Calculated properties

Formula, Space group, expt., Method, Result
copper scandium sulfide (CuScS2), "P3m1, No. 156", -, r2SCAN meta-GGA, calculated minimum direct band gap 1.56 eV
BaHg2O2Cl2, Cmmm, -, HSE06 hybrid DFT, calculated minimum direct band gap 3.50 eV; ρ_calc 6.39 g/cm^3; energy above the lowest-energy combination of other phases 36 meV atom⁻¹
BeHPO4·H2O, Cc, -, HSE06 hybrid DFT, calculated minimum direct band gap 7.42 eV
AgP4Br, P21, -, HSE06 hybrid DFT, calculated minimum direct band gap 1.29 eV
LiLaSi2S6, "P1, No. 1", -, HSE06 hybrid DFT, calculated minimum direct band gap 3.39 eV
KCu4(PO4)3, "P-1, No. 2", -, r2SCAN meta-GGA, calculated minimum direct band gap 1.33 eV
uranium nitride bromide (UNBr), "P4/nmm, No. 129", -, HSE06+D3, calculated minimum direct band gap 1.09 eV; ρ_calc 9.82 g/cm^3
SrGeOS2, "P212121, No. 19", "band gap 3.9 eV (298 K, UV-vis diffuse reflectance)", HSE06 hybrid DFT, calculated minimum direct band gap 4.39 eV
Na3ScF6, P21/c, "density 2.87 g/cm³ (β, X-ray density, X-ray diffraction)", HSE06 hybrid DFT, calculated minimum direct band gap 9.18 eV; ρ_calc 2.85 g/cm^3; energy above the lowest-energy combination of other phases -19 meV atom⁻¹
palladium gallium sulfide (PdGa2S4), "C2/m, No. 12", -, HSE06 hybrid DFT, calculated minimum direct band gap 2.06 eV
lead lanthanum selenide (PbLa2Se4), "I-42d, No. 122", PbLa2Se4 (I-43d): band gap 1.26 eV (p-type), HSE06+D3, calculated minimum direct band gap 2.55 eV; ρ_calc 7.40 g/cm^3; energy above the lowest-energy combination of other phases -7 meV atom⁻¹
KSi2O3F3, "F-43m, No. 216", -, HSE06 hybrid DFT, calculated minimum direct band gap 7.30 eV
magnesium telluride (MgTe), "F-43m, No. 216", "band gap 3.6 eV, band gap 3.5 eV (quoted in the Experimental column of Table 1); MgTe (phase not stated): density 3.86 g/cm³", HSE06 hybrid DFT, calculated minimum direct band gap 3.28 eV; calculated fundamental gap including spin–orbit effects 2.99 eV; ρ_calc 3.73 g/cm^3; energy above the lowest-energy combination of other phases -505 meV atom⁻¹
cotunnite-type PbBr2, Pnma, "optical gap 3.93 eV (8 K, two-photon excitation spectroscopy)", HSE06 hybrid DFT, calculated minimum direct band gap 4.14 eV
magnesium hexafluorosilicate (MgSiF6), "P312, No. 149", -, HSE06 hybrid DFT, calculated minimum direct band gap 10.54 eV
PCl4, "P21, No. 4", -, r²SCAN+rVV10, calculated minimum direct band gap 2.54 eV
potassium hexafluorotitanate (K2TiF6), "Fm-3m, No. 225", "K2TiF6 (trigonal, P-3m1): density 3.012 g/cm³", HSE06 hybrid DFT, calculated minimum direct band gap 7.41 eV; ρ_calc 2.65 g/cm^3; energy above the lowest-energy combination of other phases 29 meV atom⁻¹
Li5Cu3S4, P-43m, -, r²SCANh, calculated minimum direct band gap 2.71 eV; ρ_calc 3.40 g/cm^3; energy above the lowest-energy combination of other phases 10 meV atom⁻¹
rubidium lithium hafnium fluoride (RbLiHfF6), "F-43m, No. 216", -, HSE06 hybrid DFT, calculated minimum direct band gap 9.93 eV
gadolinium indium fluoride (GdInF6), "P21/m, No. 11", -, r2SCAN meta-GGA, calculated minimum direct band gap 5.51 eV
cobalt ruthenium fluoride (CoRuF8), "P-1, No. 2", -, r2SCAN meta-GGA, calculated minimum direct band gap 1.17 eV
beryllium zirconium nitride (BeZrN2), "P3m1, No. 156", -, DFT (PBE), calculated minimum direct band gap 2.41 eV
LiH5TeO6, "P1, No. 1", -, r²SCAN+rVV10, calculated minimum direct band gap 4.07 eV
Re3Te2Cl5, "I-4, No. 82", -, HSE06 hybrid DFT, calculated minimum direct band gap 2.26 eV